compound  symmetry  case  theory  volume [Å³/atom]  measured
MgZn2O3  P63mc  +3% biaxial strain in the (10-10) plane  rigid-ion Morse (force field)  12.0  -
TiTaW2Mo4  P4/mmm  +2.25% biaxial strain in the (001) plane  EAM (force field)  16.6  -
FeRu3Zn2Ge2  I4mm  -  PBE  13.7  -
BN  P63/mmc  +0.5% biaxial strain in the (0001) plane  LDA  8.7  unstrained BN (P63/mmc): volume = 9.04 Å³/atom (diffraction)
InCu7O4  C2/m  -  r2SCAN  14.1  -
MgAl  P2/m  -  LDA  18.9  -
Ru3Ir  P-3m1  +1% biaxial strain in the (11-20) plane  r2SCAN  13.9  -
Zn5S3SeTe  R3m  -3.6% biaxial strain in the (0001) plane  Stillinger-Weber (force field)  21.7  -
KBiHf2O6  I-42m  -  r2SCAN  13.5  -
alpha-Ga2O3  R-3c  -  LDA  9.7  Ga2O3 (C2/m): volume = 10.44 Å³/atom (273 K, diffraction)
HfZr  R-3m  at 3 GPa  PBEsol  21.3  -
ZrNiSi2  Pmn21  -1.5% biaxial strain in the (010) plane  PBE  14.3  -
B1 CsI  -  +1% biaxial strain in the (111) plane  PBEsol  55.9  unstrained CsI (Pm-3m): volume = 47.62 Å³/atom (diffraction)
Ti3C2Si  P6_3/mmc  -0.75% biaxial strain in the (11-20) plane  PET-MAD-S 1.6 (machine-learned potential)  12.0  unstrained Ti3C2Si (P63/mmc): volume = 11.89 Å³/atom (diffraction)
wurtzite BP  -  -  r2SCAN  11.7  BP (F-43m): volume = 11.77 Å³/atom (diffraction)
AgCu2Al  R3m  -  PBEsol  13.8  -